Computed values

Ag6SiCrO8 (space group No. 146) was studied in PET-OMat-S (machine-learned potential), where its single-crystal elastic constant C11 equals 46.64 GPa, its single-crystal elastic constant C12 equals 35.54 GPa, its single-crystal elastic constant C13 equals 48.11 GPa, its single-crystal elastic constant C33 equals 84.25 GPa and its single-crystal elastic constant C44 equals -10.96 GPa. Within PBE, ZrSiO4 (space group F-43m) (on the lattice of TiSiO4) is found to have a single-crystal elastic constant C11 of 163.8 GPa, a single-crystal elastic constant C12 of 166.3 GPa and a single-crystal elastic constant C44 of 0.07 GPa. W3Ge2Si4 (space group No. 139) was studied in revPBE, where its average DOS within approximately ±0.2 eV of the Fermi level equals 0.140 states/eV per atom. Within rev-vdW-DF2, Sb2SeTe2 (space group No. 160) is found to have an a-axis length of 4.237 angstrom, a unit cell dimension c of 29.54 angstrom, a density ρ of 6.266 g/cc and a mean NN distance of 2.978 angstrom. Within PBEsol, β-Fe2Ge is found to have an average volume per atom of 11.6 Å3/atom. Within rev-vdW-DF2, SnReS4 (space group No. 10) (at a pressure of 4 GPa) is found to have an average volume per atom of 18.6 Å3/atom. Within PBEsol, HgMgS2 (space group No. 186) is found to have a compression modulus of 59 GPa. Within CHGNet 0.3.0 (machine-learned potential), Na2Be2O3 (space group No. 14) is found to have a softest optical mode frequency at q = 0 (negative if unstable) of 115.7 1/cm. Within PBE, alpha-quartz SiO2 (uniaxial strain ∥ [1-100]: +1%) is found to have an average volume per atom of 13.5 Å3/atom. When unstrained SiO2 (P3221) is measured, the volume is 12.56 Å³/atom (298 K, diffraction). Within PBE, Lu3Mn2C6 (space group No. 176) is found to have an a-axis length of 7.995 angstrom and a unit cell dimension c of 4.842 angstrom. AlCu (space group No. 123) ((110)-plane biaxial strain: +2%, cell clamped out of plane) was studied in r2SCAN, where its softest optical mode frequency at q = 0 (negative if unstable) equals 215.8 1/cm. delafossite InAgO2 (space group R-3m) was studied in PBE (remark: doubtful), where its hole conductivity effective mass (directional harmonic mean) equals 0.950 m0. Within SevenNet-l3i5 (machine-learned potential), ZnY6Ag (space group P-6m2) is found to have a formation enthalpy of -0.05 eV/atom. Within SCAN, cubic LaFeO3 (space group Pm-3m) (at 2 GPa) is found to have a magnetic moment of 0.82 μB per atom. Experiment gives LaFeO3 (orthorhombic perovskite, Pnma) at ambient pressure a saturation moment per atom of 0.0088 μB (single crystal, in a saturating field, weak ferromagnetic moment of canted antiferromagnet, bulk). Within PBEsol, rock-salt AgCl (space group Fm-3m) (-0.75% uniaxial strain along [110]) (remark: doubtful) is found to have a hole conductivity effective mass (directional harmonic mean) of 0.627 m0. Within mBJ, InGa2N3 (space group No. 146) is found to have a calculated VBM–CBM gap of 1.98 eV.